Simulation summary

In the lab, In0.5Al0.5N (alloy, wurtzite, P63mc) shows an optical gap of 2.56 eV (film, sputtered on sapphire, degenerate n-type 10^20-10^21 cm-3, Burstein-Moss shifted). With PBEsol+D3, we obtain for ordered In<sub>0.5</sub>Al<sub>0.5</sub>N (space group P-4m2, tetragonal) (at 6 GPa) a calculated bandgap energy of 1.4 eV.
Calculations on Ba<sub>4</sub>Nb<sub>2</sub>O<sub>9</sub> (space group P6<sub>3</sub>/m, hexagonal) with DSH yield a calculated smallest valence-to-conduction band gap at the same k-point of 6.696 eV.
Calculations on Al<sub>2</sub>GaN<sub>3</sub> (space group P-3m1, trigonal) with GGA-PBEsol yield a calculated density of 5.296 g/cm^3, a mean nearest-neighbor separation of 2.042 angstrom, an a of 2.903 angstrom, a unit-cell parameter c of 7.116 angstrom and an avg. NN distance at the Al site (6 neighbors) of 2.036 angstrom.
Calculations on Ag<sub>3</sub>NaSe<sub>4</sub>Sn (space group P-43m, cubic) with MS1 yield a directional harmonic mean hole mass ⟨1/m<sub>h</sub>*⟩⁻¹ of 0.454 m_e.
With r²SCAN, we obtain for InGaZnO4 (space group R3m) a volume per atom of 12 Å³/atom.
Calculations on Cu<sub>4</sub>Se<sub>4</sub>Ti (space group I-42m, tetragonal) with HLE17 yield a directional harmonic mean hole mass ⟨1/m<sub>h</sub>*⟩⁻¹ of 1.245 m_e.
With GGA-PBEsol, we obtain for AsKNa<sub>2</sub> (space group Fm-3m, cubic) a volume per atom of 25 Å³/atom.
Calculations on ordered Sc<sub>0.25</sub>Al<sub>0.75</sub>N (space group P3m1, trigonal) (-1% biaxial strain in the (0001) plane) with r2SCAN+rVV10 yield a volume per atom of 11 Å³/atom.
Calculations on CMgZr<sub>2</sub> (space group R-3m, rhombohedral) (on the lattice of MgTi2C) with r²SCAN yield a resistivity ρ at 300 K of 14 μΩ·cm.
With rMS-RPBEl, we obtain for ordered Zr<sub>0.5</sub>Ti<sub>0.5</sub>Fe (space group P4/mmm, tetragonal) a formation enthalpy of -0.3 eV/atom.
With LDA, we obtain for AlSb (space group F-43m) (-1% uniaxial strain along [111]) an energy relative to the unstrained structure of 0.845 meV atom⁻¹ and a σ<sub>uniaxial</sub> (tensile > 0) of -0.950 GPa.
Calculations on ordered Cd<sub>0.25</sub>Mg<sub>0.75</sub>S<sub>0.5</sub>Te<sub>0.5</sub> (space group Pm, monoclinic) (+0.75% biaxial strain in the (001) plane) with r²SCAN yield a maximum first-shell bond length around tellurium of 2.808 angstrom and a strain perpendicular to the (001) plane of -0.566 %.
Calculations on Ni3S (space group Cmcm) with GGA-PBEsol yield a lowest optical-branch frequency at the BZ center (negative for an imaginary mode) of 97.84 1/cm.
Calculations on ordered CsK<sub>0.5</sub>Rb<sub>0.5</sub>AuP (space group Pm, monoclinic) with GGA-PBEsol (remark: doubtful) yield an orientationally averaged electronic relative permittivity ε<sub>r</sub>,∞ of 7.235 and a zero-frequency electronic refractive index (directional average) of 2.690.
Calculations on AgS<sub>2</sub>Sc (space group P-42<sub>1</sub>m, tetragonal) with r²SCAN (remark: doubtful) yield an effective mass of electrons of 2.02 m_e.
With r²SCAN, we obtain for Pd<sub>7</sub>Y (space group Fm-3m, cubic) a formation enthalpy of -0.5 eV/atom.
With GGA-PBEsol, we obtain for CdHg2ZnS4 (space group P3m1) a compression modulus of 63 GPa.
Calculations on rhombohedral AlBiO<sub>3</sub> (+2.4% biaxial strain in the (11-20) plane) with GGA-PBEsol yield a lowest optical-branch frequency at the BZ center (negative for an imaginary mode) of 72.01 1/cm, an orientationally averaged electronic relative permittivity ε<sub>r</sub>,∞ of 5.993 and a zero-frequency electronic refractive index (directional average) of 2.448.
With PET-OMat-S (machine-learned potential), we obtain for Ni<sub>3</sub>Sn<sub>4</sub> (space group C2/m, monoclinic) (+3.6% shear strain between [010] and [100]) (remark: without LO-TO splitting) a top zone-centre optical mode of 237 1/cm.
With GGA-PBEsol, we obtain for Rb2LiRhBr6 (space group P-3m1) (+1% uniaxial strain along [11-20]) a static dielectric constant κ of 9.
With r2SCAN+SOC, we obtain for ScHf4Cu (space group P4/mmm) a density of states within about 0.2 eV of the Fermi energy of 0.999 states/eV per atom.
Calculations on BeS<sub>2</sub>Zn (space group P-4m2, tetragonal) with r2SCANh yield a calculated smallest valence-to-conduction band gap at the same k-point of 4.248 eV.
Calculations on FeKLa<sub>2</sub>O<sub>6</sub> (space group R-3, rhombohedral) with r²SCAN (remark: without LO-TO splitting) yield a top zone-centre optical mode of 659 1/cm.
Calculations on Al<sub>3</sub>IrMg<sub>2</sub> (space group P6<sub>3</sub>/mmc, hexagonal) with GGA-PBEsol yield a resistivity ρ at 300 K of 26 μΩ·cm.
With PET-OMat-S (machine-learned potential), we obtain for CuNi<sub>2</sub>Pb (space group I4/mmm, tetragonal) a formation enthalpy of 0.2 eV/atom.
Calculations on As<sub>2</sub>BaCoNi (space group I-4m2, tetragonal) (on the lattice of BaCoNiP2) with GGA-PBEsol yield a magnetic moment of 0.2 μB per atom.
Calculations on BGaNP (space group P3m1, trigonal) (-3.6% biaxial strain in the (0001) plane) with GGA-PBEsol yield an effective mass of electrons of 0.24 m_e.
Calculations on Al4N2PAs (space group R3m) with r2SCAN+SOC yield a density of states within about 0.2 eV of the Fermi energy of 0.073 states/eV per atom.
Calculations on ordered Cd<sub>0.2</sub>Zn<sub>0.8</sub>Se<sub>0.2</sub>Te<sub>0.8</sub> (space group R3m, rhombohedral) (+2.4% biaxial strain in the (10-10) plane) with PET-MAD-S 1.6 (machine-learned potential) (remark: without LO-TO splitting) yield a top zone-centre optical mode of 211 1/cm.
Experiment gives NbN (Fm-3m) a band gap of 0 eV (a metal, no gap). Calculations on niobium nitride (space group Cm, monoclinic) with revTPSS yield a calculated bandgap energy of 0.0 eV.
As measured, IrSi (Pnma) has a volume of 13.99 Å³/atom (diffraction). With PET-OMAD-S (machine-learned potential), we obtain for iridium monosilicide (space group P2<sub>1</sub>/c, monoclinic) a volume per atom of 14 Å³/atom.
With GGA-PBEsol, we obtain for ordered Mg<sub>0.25</sub>Zn<sub>0.75</sub>Se (space group Pm, monoclinic) (remark: without LO-TO splitting) a top zone-centre optical mode of 300 1/cm.